{"formula": "CdZnTe₂", "sg": "P3m1", "xc": "PBE+D3(BJ)", "calculated E_gap [eV]": 0.6}
{"formula": "CuPt-ordered AlGaAs2", "sg": "R3m", "xc": "WC", "calculated E_gap [eV]": 0.6}
{"formula": "3C-SiC", "sg": "F-43m", "measured": "band gap 2.3 eV", "xc": "PBEsol", "calculated E_gap [eV]": 1.2}
{"formula": "HfZrS₃Se", "sg": "Pm", "case": "2D slab, 2-layer", "xc": "PBE0@PBE", "calculated E_gap [eV]": 2.3}